Crystal	Space group	System	Functional	Calculated min. direct gap [eV]	measured
orthorhombic CaCl2	Pnnm	(001) surface, 4.1 Å film	rSCAN	6.219	bulk CaCl2 (Pnnm): band gap = 10.5 eV (single crystal, XPS and quantum yield)
Al4P2AsSb	Cm	-	DFT-PBEsol	0.838	-
3R-WS2	R3m	sheet, 1 layer	SCAN	1.926	bulk WS2 (3R, R3m): smallest direct gap = 2.06 eV (77 K, A exciton transition energy, exciton binding not added)
Si2N2O	Cmc21	-	HSE06@PBE	6.604	-
hexagonal MoTe2	-	sheet, 2 layers	rev-vdW-DF2	1.075	bulk MoTe2 (P63/mmc): smallest direct gap = 1.03 eV (room-temperature photoluminescence)
PbS	-	(001) film, about 12 Å thick, with Sn for the outermost Pb	optB86b-vdW	1.004	-
cuprite (Cu2O)	-	(111) facet, 5.0 Å film	DFT-HSE06	2.010	bulk Cu2O (cuprite, Pn-3m): band gap = 2.17 eV
SnSSe(110) surface	Imma	5.3 Å film	HSE06@PBE	1.892	-
CdSnO3(001) surface	Pnma	11.1 Å film	r²SCAN+D3(BJ)	1.179	bulk CdSnO3 (Pnma): band gap = 3.0 eV (powder)
TiS2(110) surface	I-42d	7.6 Å film	DFT-PBEsol	1.118	-
ordered AlTe0.5Se0.5	R3m	sheet, 2 layers	r²SCAN+rVV10	2.298	-
ordered In0.6Ga0.4P(100) surface	I-4m2	4.1 Å film	DFT-PBE	1.382	-
CdHgZnTe3	Imm2	(010) surface, 4.6 Å film	HSE06@PBE	2.264	-
CsI3	Pnma	-	SCAN	2.174	band gap = 1.79 eV (single crystal)
AgAlSeTe(010) surface	Cc	8.8 Å film	DFT-PBE	1.668	-
SnSb2S2Te2	R3m	sheet, 1 layer	DFT-HSE06	0.661	-